| Crystal | Symmetry | System | experiment | Theory | Remark | Ionization potential [eV] |
|---|---|---|---|---|---|---|
| PbCdTe2 | R-3m | (10-10) surface plane, 5.2-Å-thick slab | - | PBEsol | - | 4.63 |
| CdS | P63/mmc | (10-10) surface plane, 13.2-Å-thick slab | CdS (phase not stated): ionisation energy 7.26 eV (photothreshold) | HSE06@PBE | - | 6.31 |
| CdCl2 | R-3m | freestanding sheet, 2L | - | LAK | - | 8.50 |
| vacancy-ordered double perovskite Cs2PbCl6 | - | (111) surface plane, 18.8-Å-thick slab | - | PBE0@PBE | - | 8.39 |
| r-BN | R3m | sheet, 4 layers | - | PBE0@PBE | doubtful | 6.64 |
| GaS | R-3m | freestanding sheet, 2L | GaS (P63/mmc): ionisation energy 6.5 eV (ultraviolet photoemission in ultrahigh vacuum) | rVV10 | - | 6.03 |
| beta-Si3N4 | P63/m | (0001) surface, 5.8 Å film | - | LDA | - | 6.62 |
| V2ClF2Br3 | - | freestanding sheet | - | HSE03 | doubtful | 7.57 |